Calculated properties

Calculations on tetragonal Sr₂RuSnO₆ (space group I4/m) (uniaxial [110] strain of +1.5%) with MACE-MPA-0 (machine-learned potential) (remark: not the ground state) yield an energy relative to the unstrained cell of 1.513 meV/atom and a uniaxial stress, positive in tension of 2.407 GPa.
Calculations on tetragonal Ag₂MnSnS₄ (space group I-42m) with revTPSS yield a largest spin moment on one atom of 4.140 μB.
Calculations on 1T-GeSe₂ (space group P-3m1) (at the lattice parameters of SnSe₂) with LDA (VWN) (remark: doubtful) yield a density of states within about 0.2 eV of the Fermi level of 0.366 states/eV per atom.
Calculations on orthorhombic MgSiP₂ (space group Pna2₁) with PET-OMat-S (machine-learned potential) yield an energy of formation of -0.4 eV/atom.
Calculations on wurtzite AlN (space group P63mc) (+1% uniaxial strain along [0001], other dimensions held) with HSE06@PBE yield a calculated smallest direct gap of 5.487 eV. In experiments on unstrained AlN (2H, P63mc), the band gap is 6.2 eV (direct).
With DFT (PBE), we obtain for rhombohedral InGaPSb (space group R3m) (remark: without LO-TO splitting) a top optical phonon of 315 cm-1.
Calculations on orthorhombic Ag₄Cu₃Al (space group Pmm2) with EAM (force field) yield a volume of 15 Å³/atom.
With PBE0@PBE, we obtain for tetragonal ordered Sn₀.₁₂₅Ge₀.₁₂₅Si₀.₇₅ (space group P-42m) (under an applied pressure of 1.5 GPa) a calculated smallest direct gap of 1.226 eV.
With DFT-LDA, we obtain for monoclinic In₂GaAlO₆ (space group Cm) (+2% (001) biaxial strain) an energy relative to the unstrained cell of 6.318 meV/atom and a mean in-plane stress, positive in tension of 4.480 GPa.
Calculations on rhombohedral TlInV₂O₆ (space group R-3) (R-3-type order, 100% pairs of dissimilar atoms) with optB86b-vdW (remark: doubtful: it includes the strain energy of another functional's geometry) yield an energy of formation of -1.7 eV/atom.
Calculations on Mo3Cr3C4 (space group Amm2) with DFT (PBE) yield a lattice constant a of 2.916 Å, a lattice constant b of 8.228 Å and a lattice constant c of 8.232 Å.
With DFT (PBEsol), we obtain for an ultrathin sheet of Bi₂Se₃ (+0.8% in-plane biaxial strain) an electron affinity of 4.6 eV.
Calculations on monoclinic Mg₃CdCu₂Te₆ (space group Pm) with SevenNet-l3i5 (machine-learned potential) yield a lowest optical phonon at the zone centre (negative if imaginary) of 24.71 cm⁻¹.
With PET-OMat-S (machine-learned potential), we obtain for TiTaNiAl9 (space group Fmm2) a volume of 16 Å³/atom.
With PET-MAD-S 1.6 (machine-learned potential), we obtain for PbSi3C2Ge2 (space group Cmm2) (-3% uniaxial strain along [001]) a volume of 17 Å³/atom.
Calculations on rhombohedral CoCu (space group R-3m) with EAM (force field) yield a shear modulus (Hill average) of 61.05 GPa, a Young's modulus (Hill average) of 159.9 GPa, an energy relative to the Cmmm structure of -42.78 meV/atom, a Poisson's ratio (Hill average) of 0.310, a longitudinal speed of sound in a polycrystal of 4.995 km/s and a transverse speed of sound in a polycrystal of 2.621 km/s.
Calculations on rhombohedral Sc₂AlBiO₆ (space group R3) with DFT (PBE) (remark: doubtful: it includes the strain energy of another functional's geometry) yield an energy of formation of -2.7 eV/atom.
Calculations on Si2CGe (space group Pm) (+1.6% uniaxial strain along [001]) with GFN1-xTB (tight binding) yield a volume of 17 Å³/atom.
With rev-vdW-DF2, we obtain for TiWS2Te2 (space group P3m1) an energy of formation of -0.7 eV/atom.
With DFT (PBE), we obtain for hexagonal MnRuAs (space group P-62m) a volume of 15 Å³/atom. As measured, it has a volume of 14.76 Å³/atom (diffraction).
With GFN1-xTB (tight binding), we obtain for tetragonal ZrSe₂ (space group P4₂/nmc) a volume of 24 Å³/atom.
Calculations on wurtzite GaN (space group P63mc) (+0.75% biaxial strain in the (0001) plane) with GFN1-xTB (tight binding) yield a lowest optical phonon at the zone centre (negative if imaginary) of 96.56 cm⁻¹.
Calculations on cubic NaNbO₃ with HSE06 hybrid DFT yield a calculated smallest direct gap of 3.579 eV. Measurements on NaNbO3 (Pbcm) find a smallest direct gap of 4.45 eV (295 K, spectroscopic ellipsometry).
With DFT (PBEsol), we obtain for rhombohedral Al₂NP (space group R3m) a lattice constant a of 3.447 Å, a lattice constant c of 17.43 Å, a density of 2.748 g/cm³ and a mean distance to the nearest neighbour of 2.027 Å.